DFT results

Compound	Space group	Case	Functional	Remark	Result	experiment
Sr32V7WN32	P1	-	r2SCAN	-	net magnetization 0.01 μB/atom	-
Y2Co2Cu	Immm	neutral Y vacancy	r2SCAN	-	net magnetic moment of the vacancy supercell relative to the pristine supercell 0.46 μ_B	-
tetragonal SrAu2O4	I4_1/a	-	r²SCAN+U	-	ρ 9.22 g cm⁻³; E_hull (compound itself excluded from the hull) -220 meV per atom	-
orthorhombic SrGd2BeO5	Pnma	-	HSE06	-	calculated electronic band gap 4.75 eV	-
Au(TeO3)Cl	P-1	-	r²SCAN+rVV10	-	calculated E_g (direct) 1.79 eV	-
rhombohedral Ca4CdSe5	R3m	-	r²SCAN+rVV10	-	rigidity modulus 6 GPa; Young modulus 16 GPa	-
CuGeAsS	Pmm2	-	r2SCAN	-	formation enthalpy -0.16 eV atom⁻¹	-
CsLuCdSe3	Cmcm	-	r²SCAN+rVV10	-	formation enthalpy -1.56 eV atom⁻¹	-
monoclinic CuGeSiP3	Cm	-	LDA	-	average volume per atom 17.9 Å^3/atom	-
ottemannite ditin trisulfide	-	(001) face	r²SCAN+rVV10	-	ionisation energy 5.46 eV	Sn2S3 (Pnma): ionisation energy 4.66 eV (single crystal, XPS valence band edge and secondary electron cutoff)
orthorhombic NH4PbCl3	Pna2_1	spin polarisation off	r²SCAN+rVV10	-	average volume per atom 16.3 Å^3/atom	-
MgHg4Te5	Cmc21	(510) surface	r²SCAN+rVV10	-	surface formation energy 0.25 J m-2	-
monoclinic CsTeSe3	P2_1/c	-	r²SCAN+rVV10	-	net magnetization 0.00 μB/atom	-
orthorhombic TaNiB	Cmcm	(150) face, spin polarisation off	r2SCAN	-	surface formation energy 3.12 J m-2	-
orthorhombic La4AuTe3	Cmmm	-	r²SCAN+rVV10	the magnetic order is undecided	highest magnetic moment on any atom 0.05 μ_B; J_s 0.03 T; absolute value of the spin polarization at E_F 21 %	-
orthorhombic ordered In0.5Al0.5N	Pmc2_1	nickel substitutional on indium	the study of a defect (r²SCAN, against HSE06's band edges)	-	defect formation energy at mid-gap under the most favorable growth conditions 2.67 eV	-